PBE+D3(BJ) predicts that Pt2SnS6 [P-3m1, no. 164] has an elastic stiffness coefficient c33 of 32.71 GPa and an elastic stiffness coefficient c44 of 20.60 GPa.
r2SCAN predicts that alpha-quartz SiO2 [P3121, no. 152] has an elastic stiffness coefficient c33 of 106.2 GPa, an elastic stiffness coefficient c44 of 58.35 GPa, a Poisson's ratio from the Hill-averaged bulk and shear moduli of 0.084, a longitudinal wave velocity of the polycrystalline aggregate of 6.033 km s⁻¹, a polycrystalline transverse sound velocity of 4.066 km s⁻¹ and a Debye temperature from elastic constants of 567.5 K. Experimentally, it has a C33 of 105.75 GPa (α-quartz, single crystal, constant electric field), a C44 of 57.9 GPa (quartz, trigonal, single crystal), a Poisson's ratio of 0.08 (α-quartz, isotropic average), a longitudinal speed of sound of 5.74 km/s (quartz, single crystal, natural), a transverse speed of sound of 4.09 km/s (295 K, Voigt-Reuss-Hill average of measured elastic constants) and a Debye temperature of 574 K (low quartz, from elastic constants, from averaged shear and compressional velocities).
optB88-vdW predicts that GeZrN2 [R-3m] has an elastic stiffness coefficient c33 of 308.2 GPa, an elastic stiffness coefficient c44 of 73.92 GPa, a Poisson's ratio from the Hill-averaged bulk and shear moduli of 0.241, a longitudinal wave velocity of the polycrystalline aggregate of 6.875 km s⁻¹, a polycrystalline transverse sound velocity of 4.014 km s⁻¹ and a Debye temperature from elastic constants of 558.8 K.
PBEsol gives ThGa2C [R-3m] an elastic stiffness coefficient c33 of 114.1 GPa, an elastic stiffness coefficient c44 of 18.15 GPa, a Poisson's ratio from the Hill-averaged bulk and shear moduli of 0.323, a longitudinal wave velocity of the polycrystalline aggregate of 4.185 km s⁻¹, a polycrystalline transverse sound velocity of 2.142 km s⁻¹ and a Debye temperature from elastic constants of 269.7 K.
PBE+D3(BJ) predicts that Mg4ZnO5 [I4/m] has an elastic stiffness coefficient c33 of 282.8 GPa, an elastic stiffness coefficient c44 of 130.7 GPa, a Poisson's ratio from the Hill-averaged bulk and shear moduli of 0.210, a longitudinal wave velocity of the polycrystalline aggregate of 8.595 km s⁻¹, a polycrystalline transverse sound velocity of 5.205 km s⁻¹ and a Debye temperature from elastic constants of 803.2 K.
rVV10 gives r-BN [R3m, no. 160] an elastic stiffness coefficient c33 of 36.69 GPa, an elastic stiffness coefficient c44 of 5.09 GPa and a Poisson's ratio from the Hill-averaged bulk and shear moduli of 0.221. Experiment gives BN (cubic, F-43m) a Poisson's ratio of 0.15.
PBEsol predicts that ZnCdSe2 [P3m1, no. 156] has an elastic stiffness coefficient c33 of 106.3 GPa and an elastic stiffness coefficient c44 of 15.96 GPa.
PBE gives bct C [I4/mmm] an elastic stiffness coefficient c33 of 1148 GPa, an elastic stiffness coefficient c44 of 432.0 GPa, a Poisson's ratio from the Hill-averaged bulk and shear moduli of 0.108, a H_V (empirical estimate) of 61.80 GPa, a longitudinal wave velocity of the polycrystalline aggregate of 16.93 km s⁻¹ and a polycrystalline transverse sound velocity of 11.22 km s⁻¹. As measured, C (diamond, Fd-3m) has a Poisson's ratio of 0.07 (298 K), a Vickers hardness of 7000 kgf/mm², or 68.65 GPa, a longitudinal speed of sound of 18000 m/s (average value) and a transverse speed of sound of 12.3 km/s (derived from measured elastic constants).